Crystal  Symmetry  Case  experimental value  Method  Remark  Calculated band gap E_g [eV]
NbW2Mo2Si10  #69  +1.6% equibiaxial strain in (100)  -  PBE  -  0.00
Ga2PAs  #156  -1% equibiaxial strain in (10-10)  unstrained GaP0.5As0.5 (alloy, F-43m): band gap = 2.05 eV  GW (G0W0 from PBE)  -  1.49
ZrPtGe  #216  -  -  PBE  doubtful  1.19
cubic perovskite calcium hafnate  -  -  -  rVV10  -  3.59
CaTiO2S  #156  -  -  HSE06  -  2.41
Mg2GeSiN4  Pc  +2.25% uniaxial strain along [100], other dimensions held  -  PBE0  -  5.65
CuZr2  #12  -2.4% equibiaxial strain in (010)  unstrained CuZr2 (I4/mmm): band gap = 0 eV (a metal, no gap)  PBE  -  0.00
TiNiAl2  #156  -  -  BLYP  -  0.00
rock-salt SnTe  Fm-3m  -  band gap = 0.3 eV (NaCl type)  HSE06  -  0.24
TiGe  #216  constrained to the PbGe lattice  -  r²SCAN  -  0.62
WSSe  -  freestanding sheet, ε_biax = +2% in plane  -  SCAN  -  1.40
rhombohedral BiAlO3  R3c  +2% biaxial strain in the (0001) plane, other dimensions held  -  r²SCAN  -  3.37
SnGeS4  -  sheet  -  WC  -  0.99
aluminum antimonide  -  -  band gap = 1.6 eV (300 K)  PBE  -  1.24
ScAl5N6  R32  on the lattice of GaAl5N6  -  LDA  -  2.59
HfSi3O8  C2/m  -  -  RPBE  -  3.62
LiBaP  #187  constrained to the LiBaAs lattice  -  GW (G0W0 from PBE)  -  1.24
Si2GeSn  #160  uniaxial strain ε = -1.5% along [11-20]  -  PBEsol  -  0.00
FeCoNi2B4  #6  -  -  PBE  -  0.00
NaBiSeTe  #156  -  -  HSE06@PBE  -  1.11
Janus SnSSe  P3m1  +0.5% biaxial strain in the (0001) plane  SnSSe (alloy, P-3m1): band gap = 1.59 eV (nanostructure, diffuse reflectance)  PBE0  -  2.04
Tl2Se  P63/mmc  at 0.5 GPa  -  HSE06@PBE  doubtful: the step to a band edge, which was taken from another method's bands, may not hold here  0.44
WTeMo2O12  #44  -  -  LDA  -  1.14
W3MoSe5Te3  #156  -1% equibiaxial strain in (0001)  -  PBE  -  0.28
CuInF4  #12  -  -  PBE0  doubtful: the step to a band edge, which was taken from another method's bands, may not hold here  1.41
BaCaF2Cl2  P4mm  -0.8% uniaxial strain along [001]  -  HSE06@PBE  -  6.53
CuO  P42/mmc  -  -  HSE06  -  0.00
MoSeTe  #164  ε_biax = +1.5% in the (0001) plane, all other strains zero  -  LDA  -  0.37
K2TeCl3Br3  R3m  -  -  LDA  -  2.01
CsPbBr2I  Amm2  -  -  PBE  -  1.46
Ruddlesden-Popper strontium orthostannate  #139  ε_biax = +2% in the (001) plane, all other strains zero  unstrained Sr2SnO4 (Cmce): optical gap = 4.6 eV (roughly, at an unstated temperature, by optical absorption)  HSE06@PBE  -  4.12
MoAsI  #187  under 1.5 GPa  -  PBE  -  0.00